Calculated properties

lawsonite (CaAl₂Si₂O₇(OH)₂·H₂O) [Cmcm, no. 63] | HSEsol | cell parameter a: 5.783 Å | unit cell dimension b: 8.766 Å | c-axis length: 13.036 Å [experiment: a = 5.854, b = 8.797, c = 13.139 Å (diffraction, on the paper's own axes)]
Bi2I4O13 [P212121] | PBE | enthalpy of formation: -0.59 eV/atom
InSmBa₂Te₅ [Cmc2₁, no. 36] | LDA | cell parameter a: 4.491 Å | unit cell dimension b: 19.835 Å | c-axis length: 13.771 Å [experiment: a = 4.535, b = 20.151, c = 14.086 Å (153 K, diffraction, on the paper's own axes)]
bcc Ta | B3LYP | V/N: 18.5 Å³ per atom [experiment: volume = 18.01 Å³/atom (diffraction)]
hexagonal Mn3Ge [P63/mmc] | BLYP (remark: in its own antiferromagnetic order) | net magnetic moment μ: 0.00 μB per atom [experiment: Mn3Ge (D0_22, I4/mmm): saturation moment per atom = 0.23 μB (298 K, composition Mn3.4Ge)]
macedonite (TiPbO₃) | PBE | cell parameter a: 3.840 Å | c-axis length: 4.778 Å [experiment: a = 3.902, c = 4.156 Å (tetragonal perovskite, single crystal, 298 K, neutron diffraction)]
beta-Na₂S₂ | PBE | V/N: 22.7 Å³ per atom [experiment: Na2S2 (R-3m): volume = 26.23 Å³/atom (diffraction)]
Cs2CdGe3S8 [P212121] | vdW-DF2 | calculated E_gap: 1.76 eV [experiment: band gap = 3.38 eV (orthorhombic)]